{"formula": "Ir2Sc2B", "sg": "Imma", "xc": "DFT (r2SCAN)", "remark": "the magnetic order is undecided", "magnetic moment [Bohr magnetons per atom]": 0.01}
{"formula": "pyrochlore Mn2Y2O7", "lab value": "saturation moment per atom 0.4818 μB (powder, 5 K, magnetization versus field)", "xc": "r²SCAN+U", "magnetic moment [Bohr magnetons per atom]": 0.55}
{"formula": "AlGa5Mo12Ta6B24", "sg": "Pmmm", "xc": "DFT (r2SCAN)", "bulk modulus [GPa]": 270}
{"formula": "MgAg4Bi2", "sg": "P-1", "xc": "r²SCAN+rVV10", "density [g/cc]": 9.45, "E_hull (compound itself excluded from the hull) [meV per atom]": 34, "atomization energy per atom [eV per atom]": 2.84, "density of states at the Fermi level [per eV per atom]": 0.29}
{"formula": "Mn3SrO4(21-30) surface", "sg": "P63mc", "xc": "r²SCAN+U", "remark": "perhaps lowered by a distortion", "γ_surf [J/m2]": 0.76}
{"formula": "Al4Cd7CaAs4S8", "sg": "R3m", "xc": "r²SCAN+rVV10", "mean atomic volume [A^3/atom]": 22.9}
{"formula": "NiLaKN2", "sg": "C2/m", "xc": "DFT (r2SCAN)", "mean atomic volume [A^3/atom]": 19.8}
{"formula": "RbTlFeCrVO5(PO4)", "sg": "Pnma", "xc": "r²SCAN+U", "remark": "the magnetic order is undecided", "magnetic moment [Bohr magnetons per atom]": 0.13}